We ran DFT-PBE on YFeCo₃B in P6/mmm and found that its calculated k-mesh bandgap (can be wider than the actual bandgap, values under 0.1 eV given as 0) is 0.00 eV. We ran DFT-PBE on a sheet of WVS4 and found that its E_form is -0.8 eV atom⁻¹. We ran EAM (force field) on FePt₂Ni in P4/mmm and found that its volume per atom is 13 Å³/atom. When Sc2CaS4 in Fd-3m is calculated with DFT-PBE (remark: doubtful), the hole effective mass (harmonic mean over directions) is 0.946 mₑ. Measurements on CaO (Fm-3m) at ambient pressure find a band gap of 7.0 eV. We ran GW (G₀W₀@LDA) on rock salt quicklime in Fm3̄m (at a pressure of 4 GPa) and found that its calculated electronic band gap is 6.2 eV. We ran DFT-PBEsol on RbLiF₂ in C2/c (+1.6% [100] uniaxial strain) and found that its strain energy is 0.612 meV atom⁻¹ and its uniaxial normal stress (compression negative) is 0.795 GPa. We ran DFT-PBEsol on SnGe in P3m1 (under biaxial strain of +1.2% in the (0001) plane) and found that its DOS within ~0.2 eV of EF is 0.106 states/eV per atom, its strain energy is 2.353 meV atom⁻¹ and its mean in-plane normal stress in the tension-positive convention is 1.261 GPa. We ran DFT-PBEsol on BaCaTi₂O₆ in P4/mmm and found that its cell parameter a is 3.918 Å, its lattice parameter c is 7.817 Å, its mass density is 5.109 g/cc, its mean nearest-neighbour distance is 2.099 Å, its min. O–1NN distance is 1.892 Å and its longest O–neighbour distance in the first coordination sphere is 2.017 Å. When LuYHg6 in R-3m is calculated with MACE-MPA-0 (machine-learned potential) (remark: without LO-TO splitting), the highest optical phonon frequency at Γ is 113 cm-1. We ran DFT-PBE on Ir₃CuAl₁₂ in Pmm2 (at a pressure of 10 GPa) and found that its DOS within ~0.4 eV of EF is 0.247 states/eV per atom. We ran GFN1-xTB (tight binding) on SnGe3 in P-3m1 (-1.6% biaxial strain in the (0001) plane) and found that its volume per atom is 26 Å³/atom. Experimentally, unstrained SrTiO3 (cubic perovskite, Pm-3m) has a smallest direct gap of 3.75 eV (Γ-Γ). When SrTiO₃ (STO) in P4mm (under biaxial strain of +0.8% in the (001) plane) is calculated with GW (G₀W₀@LDA), the calculated Eg (direct) is 3.767 eV.